Calculated properties

SevenNet-l3i5 (machine-learned potential) predicts that IrO2 (space group P42/mnm) (+1.6% biaxial strain in the (001) plane) has a volume of 11 Å³/atom. Experiment gives unstrained IrO2 (P42/mnm) a volume of 10.68 Å³/atom (diffraction).
LAK gives L12 TiAl3 (space group Pm-3m) a volume of 16 Å³/atom.
DFT (r2SCAN) gives MoNTi (space group No. 109) a volume of 12 Å³/atom.
DFT (PBE) predicts that Pb₂Si (space group No. 225) has a volume of 30 Å³/atom.
DFT (PBEsol) predicts that rhombohedral Al₄C₃ (at 5 GPa) has a volume of 11 Å³/atom. Measurements on Al4C3 (R-3m) at ambient pressure find a volume of 11.42 Å³/atom (diffraction).
DFT (PBEsol) predicts that O₈Ru₃Si (space group No. 71) has a volume of 10 Å³/atom.
DFT (PBEsol) gives damiaoite (In₂Pt) a volume of 22 Å³/atom. In the lab, In2Pt (Fm-3m) shows a volume of 21.37 Å³/atom (diffraction).
DFT (LDA) gives Al₂B₆Ti (space group No. 166) a volume of 8 Å³/atom.
DFT (r2SCAN) gives rock-salt PbSe (+1.2% uniaxial strain along [001]) a volume of 30 Å³/atom. Experiment gives unstrained PbSe (Fm-3m) a volume of 28.67 Å³/atom (298 K, diffraction).
PET-OMAD-S (machine-learned potential) predicts that AgSr₃ (space group No. 221) has a volume of 38 Å³/atom.
DFT (LDA) gives B2 ScZn (space group No. 221) a volume of 17 Å³/atom. Experimentally, it has a volume of 18.80 Å³/atom (diffraction).
Vashishta (force field) predicts that cubic InP (space group No. 216) (-1.5% biaxial strain in the (111) plane) has a volume of 25 Å³/atom. In the lab, unstrained InP (F-43m) shows a volume of 25.03 Å³/atom (diffraction).